Within r²SCANh, ordered HgZr0.125Ti0.875O3 in R3 is found to have a theoretical band gap of 2.45 eV.
Within r²SCAN+U, LiCu3Hf2O6 in C2/m is found to have a theoretical band gap of 2.86 eV.
The (321) face of BaCu2Zn9 in I41/amd was studied in r2SCAN meta-GGA, where its surface energy γ equals 1.09 J m⁻².
NbO2 in C2/m was studied in r2SCAN meta-GGA, where its resistivity–mean free path product equals 240.8 10⁻¹⁶ Ω m², its resistivity–mean free path product along the most favorable axis equals 182.1 10⁻¹⁶ Ω m², its product of bulk resistivity and mean free path along the least favourable axis equals 447.0 10⁻¹⁶ Ω m², its spin polarization of the current (negative for minority spin) equals 0.00 % and its ω_p,max/ω_p,mid equals 1.1.
BaW6Br3Cl11 in R3 was studied in r2SCAN meta-GGA, where its mean atomic volume equals 30.8 Å3/atom.
Mn3Fe in Pmmm was studied in r2SCAN meta-GGA, where its ΔE_f equals 0.04 eV per atom.
Within HSE06 hybrid DFT, Zn2Sn3O8 in P63mc is found to have a magnetization M of 0.00 Bohr magnetons per atom.
LiCu2GaS4 in I-4 was studied in r²SCAN, for the best-conducting or the mean polarisation, where its lowest plasmon energy (best-conducting or mean polarization) equals 1.93 eV.
Cs2Er2WO4(AsO4)2 in P212121 was studied in PBE0 (remark: 4f levels left out), where its theoretical E_g (direct) equals 6.81 eV.
Ga3AlO6 in R3 (start: r²SCAN) was studied in G₀W₀@r²SCAN, where its minimum direct G0W0 band gap (r2SCAN starting point) equals 6.21 eV and its r2SCAN-based G0W0 direct–fundamental gap difference equals 0.20 eV. When Al0.5Ga1.5O3 (alloy, monoclinic beta, C2/m) is measured, the band gap is 5.15 eV (film, XPS energy loss onset).
Within r²SCAN+U, BaCo(SO4)2 in C2/m (remark: without LO-TO splitting) is found to have a highest-frequency Γ mode without LO–TO splitting of 1220 cm-1.
The (100) face of AgO in P42/mmc was studied in r2SCAN meta-GGA, where its surface energy γ equals 0.66 J m⁻².
The (111) face of MnCu3 in Pm-3m was studied in r2SCAN meta-GGA, where its surface energy γ equals 1.45 J m⁻².
La4Ir2Sn3Ge2 in C2/m was studied in Ziman's formula (on r²SCAN's electron-phonon coupling, with PBEsol's spin-orbit correction), where its r2SCAN phonon-limited temperature coefficient of resistivity α at 300 K with any correction for spin-orbit coupling equals 0.339 % per K.
FeCo3AlSi in P3m1 was studied in r2SCAN meta-GGA, where its mass density equals 7.22 g/cc, its energy relative to the most stable decomposition products equals 11 meV atom⁻¹, its cohesive energy equals 4.97 eV per atom and its N(E_F) equals 0.20 per eV per atom.
Within r2SCAN meta-GGA, CaGaB3O7 in Cmme is found to have a static relative permittivity of 11.8.
YAlF6 in Fm-3m was studied in r2SCAN meta-GGA, where its pressure derivative of the highest zone-centre vibrational frequency equals 10.20 cm⁻¹ per GPa, its Gruneisen parameter of the highest-frequency Gamma-point phonon equals 1.55, its ∂ω/∂P (highest-energy Raman-active phonon) equals 10.20 cm⁻¹ per GPa, its γ_min for Γ-point modes with ω > 50 cm⁻¹ equals -0.81, its hydrostatic bulk modulus equals 100 GPa and its highest Γ-point phonon frequency without LO–TO splitting equals 660 cm-1.
The (103) face of TlCu2Se2 in I4/mmm was studied in r2SCAN meta-GGA, where its vacuum work function equals 4.87 eV.
Within r²SCAN's bands fitted to HSE06's (with spin-orbit coupling), BiCd2SbI4 in R3m (temperature: 600, bands: hse06, carriers: electrons, doping: 19) is found to have an E_g used (HSE06+SOC) of 0.56 eV.
Within r2SCAN meta-GGA, Mg3Zr9C2N10 in P31m is found to have a hyperbolic bandwidth of 0.29 eV, a chroma √(a*² + b*²) of 7, a L* colour parameter of 59, an a* (redness/greenness) of 1, a b* (yellowness/blueness) of -7 and a minimum plasma frequency over polarization directions of 1.13 eV.
CsZnBiSb in I4/mmm was studied in r²SCAN+rVV10, where its incompressibility equals 27 GPa.
PtC2O2Cl2 in Pma2 was studied in rev-vdW-DF2, where its theoretical band gap equals 2.31 eV.
Within r²SCAN+U, ZnSi2O5 in Cccm (without spin polarization) is found to have a mass density of 2.89 g/cc.
PbLaGaTiO6 in R3 was studied in r²SCANh, where its theoretical band gap equals 3.85 eV.
Within HSE06 hybrid DFT, ScHf2Pt3SnGeBi in Imm2 is found to have a theoretical E_g (direct) of 0.97 eV.
Within r2SCAN meta-GGA, MgCo2S4 in Fd-3m is found to have an ε_∞ (r2SCAN) of 10.69.
Within r²SCAN+rVV10, Bi6CdTe4 in P3m1 is found to have an incompressibility of 34 GPa.
The (110) face of ordered SiTe0.5S1.5 in P2221 was studied in r²SCAN+rVV10, where its surface energy γ equals 0.66 J m⁻².
Within HSE06 hybrid DFT, Cs3SrSiS4I in P21 is found to have a theoretical band gap of 3.82 eV.
Within r2SCAN meta-GGA, CaRh2O4 in Fd-3m is found to have a mean atomic volume of 12.5 Å3/atom. In the lab, CaRh2O4 (Pnma) shows a volume of 10.48 Å³/atom (diffraction).
Sr2AuAs in Fm-3m (temperature: 300) was studied in Boltzmann equation in PET-MAD, on a structure that the potential relaxed and DFT didn't, where its Tr(κ_L)/3 at 300 K (BTE, ML interatomic potential) equals 1.13 W/m-K, its MLIP-BTE lattice thermal conductivity κ_L in the best-conducting direction at 300 K equals 1.13 W/m-K, its κ_L along the lowest-κ direction at 300 K (MLIP, BTE) equals 1.13 W/m-K, its κ_L,max/κ_L,min at 300 K (MLIP, BTE) equals 1.00, its direction-averaged LTC in the isotopically pure limit at 300 K (MLP-based phonon BTE) equals 1.13 W/m-K and its avg. phonon linewidth/frequency (300 K, BTE, ML potential) equals 5.69 %.
Within r²SCAN+rVV10, Cd2GeTe2Se in R3m is found to have a ΔE_f of -0.39 eV per atom.